| Formula | Symmetry | System | expt. | Functional | Remark | Result |
|---|---|---|---|---|---|---|
| Sn2MnSe3S3 | Cm, No. 8 | - | - | rVV10 | without LO-TO splitting | highest Γ-point phonon frequency 287 cm⁻¹ |
| CdGa2O4 | R3m | - | - | hybrid DFT (HSE06) | - | bulk elastic modulus 176 GPa |
| Mg3Sn2S2Te3 | R3m, No. 160 | - | - | PET-OMat-S (machine-learned potential) | without LO-TO splitting | highest Γ-point phonon frequency 272 cm⁻¹ |
| BaF2 | P4/nmm, No. 129 | -1.5% [110] uniaxial strain | unstrained BaF2 (Fm-3m): smallest direct gap = 11.0 eV (far-UV reflectance) | DD-r2SCANH+SOC | - | calculated smallest direct gap 11.24 eV |
| ZrPt3Se5Te3 | P3m1, No. 156 | - | - | hybrid DFT (HSE06) | - | DOS within ~0.4 eV of E_F 0.211 states/eV per atom |
| Au2ZnSiSeTe3 | P1, No. 1 | - | - | DFT (r2SCAN) | - | E_form -0.1 eV per atom |
| Li7Cu | C2/m, No. 12 | - | - | DFT (PBEsol) | - | lowest ω_opt(Γ) (< 0 if imaginary) 75.39 cm⁻¹ |
| C4H12Br4FeP | F-43m, No. 216 | +2% (001) biaxial strain | - | rVV10 | without LO-TO splitting | highest Γ-point phonon frequency 3046 cm⁻¹ |
| Fe2Pd8Ru | C2/m | - | - | DFT (PBEsol) | - | mean atomic volume 14 Å³ per atom |
| Rb2GeBr2I2 | I4/mmm, No. 139 | +1% (001) biaxial strain | - | hybrid DFT (HSE06) | - | (001) out-of-plane strain -0.491 % |
| SnPt3S3Se5 | Pm | +1% biaxial strain in the (001) plane | - | rev-vdW-DF2 | - | mean atomic volume 21 Å³ per atom |
| KRb5Cu2Br4 | C2/m, No. 12 | constrained to the KRb5Au2Br4 lattice | - | DFT (r2SCAN) | doubtful | conduction-band effective mass 0.77 m₀ |
| AgSnAs | R-3m | - | - | DFT (LDA) | - | calculated bandgap energy 0.0 eV |
| MgCdSSe | R3m, No. 160 | -1.5% [0001] uniaxial strain | - | DFT (PBEsol) | - | calculated smallest direct gap 1.215 eV |
| HfGe2Si3N8 | Pm, No. 6 | - | - | DFT (PBEsol) | - | calculated bandgap energy 2.5 eV |
| HgS | P42/mnm | - | HgS (F-43m): volume = 25.05 Å³/atom (diffraction) | Stillinger-Weber (force field) | - | mean atomic volume 27 Å³ per atom |
| In5GaN5As | Cm, No. 8 | -2% (001) biaxial strain | - | PET-MAD-S 1.6 (machine-learned potential) | - | mean atomic volume 16 Å³ per atom |
| PtCo2Ni9 | P4/mmm, No. 123 | 4 GPa | - | DFT (PBEsol) | - | mean atomic volume 11 Å³ per atom |
| Gd2C | R-3m | -3% uniaxial strain along [0001] | - | DFT (r2SCAN) | - | mean atomic volume 23 Å³ per atom |
| C22H24O4 | P-1, No. 2 | - | - | rVV10 | doubtful: the cell isn't fully relaxed | directionally averaged hole effective mass (harmonic mean) 6.903 m₀ |
| In2Sc3AlN6 | Pm | - | - | DFT (PBEsol) | - | directionally averaged hole effective mass (harmonic mean) 0.425 m₀; Voigt–Reuss–Hill shear modulus 125.4 GPa; Young's modulus (Voigt–Reuss–Hill average) 312.6 GPa; ν (Hill average) 0.246; longitudinal wave velocity of the polycrystalline aggregate 7.968 km s⁻¹ |
| HgGaCl4 | P-1 | +1.2% uniaxial strain along [100] | - | HSE06+D3 | - | mean atomic volume 30 Å³ per atom |
| MoWS6 | P4mm, No. 99 | - | - | LAK | doubtful: it includes the strain energy of another functional's geometry | E_form -0.2 eV per atom |
| Pb2SeS3 | Pma2, No. 28 | - | - | revPBE0 | - | calculated bandgap energy 1.1 eV |